Simulation summary

r2SCAN+D3(BJ) predicts that Zr2TiSSe5 in Cm, #8 (at 2 GPa) has a cell parameter a of 13.39 Å, a b-axis length of 3.656 Å, a cell parameter along the c axis of 8.616 Å, a mass per unit volume of 5.350 g/cm^3, a mean NN distance of 2.564 Å and a min. Se–1NN distance of 2.563 Å.

PBE predicts that InGa2P3 (indium gallium phosphide) in P3m1, #156 (-2.4% isotropic strain within the (11-20) plane) has a cell parameter a of 3.943 Å, a cell parameter along the c axis of 9.597 Å, a mass per unit volume of 4.378 g/cm^3, a mean NN distance of 2.374 Å, a min. Ga–1NN distance of 2.338 Å and a maximum distance from Ga to its first-shell neighbors of 2.420 Å.

PBEsol predicts that BaPbZr2O6 in I4mm (-1.6% biaxial strain in the (001) plane) has a cell parameter a of 5.788 Å, a cell parameter along the c axis of 8.551 Å, a mass per unit volume of 7.223 g/cm^3, a mean NN distance of 2.160 Å, a min. O–1NN distance of 2.003 Å and a maximum distance from O to its first-shell neighbors of 2.273 Å.

PBEsol predicts that Ni2In3 in P-3m1 (at 4 GPa) has a cell parameter a of 4.300 Å, a cell parameter along the c axis of 5.235 Å, a mass per unit volume of 9.146 g/cm^3, a mean NN distance of 2.594 Å, a min. Ni–1NN distance of 2.592 Å and a maximum distance from Ni to its first-shell neighbors of 2.893 Å. When Ni2In3 (P-3m1) at ambient pressure is measured, a = 4.39 Å (experimental value quoted from a crystallographic compilation).